First-principles data

At the r2SCAN level, Hf7SiO16 [No. 1] shows an average Bader volume per Hf atom of 9.9 Å³, an average Bader volume per Si atom of 2.9 Å³ and an average Bader volume per O atom of 12.3 Å³.
According to r2SCAN, AgPtIrO6 [No. 163] has a density of states at the Fermi level of 0.34 per eV per atom.
According to r²SCAN+rVV10, Rb3UPu2Te6 [No. 12] has a magnetic moment per atom of 1.08 μB/atom.
At the r2SCAN level, Er5Ni3Al3Ge4 [No. 59] shows an ε1 at 633 nm of 4.2 and an imaginary permittivity ε″ at 633 nm of 22.
At the r²SCAN+U+rVV10 level, Cs2Tl2MnCl6 [No. 12] shows an E_form of -1.65 eV per atom.
At the r2SCAN level, Cr2FeC [No. 62] shows a mean Bader effective charge QB of Cr of 0.73 e, a mean Bader effective charge QB of Fe of 0.11 e and a mean Bader effective charge QB of C of -1.57 e.
According to r²SCAN+rVV10, AgBSe2 [C2/c] has an effective mass mn* for electrons 15° away from the c axis of 0.47 m_e, an electron mass in a direction 15° away from the perpendicular to the b–c plane of 0.64 m_e and an electron m* (∥ b) of 0.90 m_e.
According to r²SCAN+rVV10, C10H8N2O2S2Sn [No. 2] has a conduction-band effective mass of 3.20 m_e.
At the r2SCAN level, HfO2 [No. 12] shows a computed smallest direct band-gap energy Eg,dir of 5.75 eV and a computed band-gap energy (incl. SOC) of 5.47 eV. When HfO2 (amorphous) is measured, the band gap is 5.7 eV (electron energy loss spectroscopy). When HfO2 (monoclinic, P21/c) is measured, the smallest direct gap is 5.61 eV (powder, 300 K, diffuse reflectance).
At the r2SCAN level, CaLa [No. 129] shows an E_form of 0.01 eV per atom.
According to HSE06, Y4SiS3 [Pm-3m] has a computed E_gap of 0.00 eV.
According to r2SCAN, FrPd2F5 [Imma] has a conduction-band effective mass of 4.60 m_e.
According to r²SCAN+U, YbCrTeO6 [No. 163] has an average Bader volume per Yb atom of 12.7 Å³, an average Bader volume per Cr atom of 7.6 Å³, an average Bader volume per Te atom of 8.4 Å³ and an average Bader volume per O atom of 13.2 Å³.
At the r2SCAN level, BaAgScS3 [No. 62] shows a Vzz at the Ag nucleus of 3.33 ×10²¹ V/m², an electric field gradient asymmetry η at the silver nucleus of 0.08, a Vzz at the Ba nucleus of -3.31 ×10²¹ V/m², an electric field gradient asymmetry η at the barium nucleus of 0.14, a magnitude of CQ(Ba) of 18.9 MHz and a max. NQR freq. (Ba) of 9.47 MHz.
According to r2SCAN, ZrRhSi [Pnma] has a NN Rh–Si separation of 2.43 Å and a NN Zr–Si separation of 2.81 Å.
According to r2SCAN, K2NaIrF6 [I4/m] has an E_form of -2.54 eV per atom.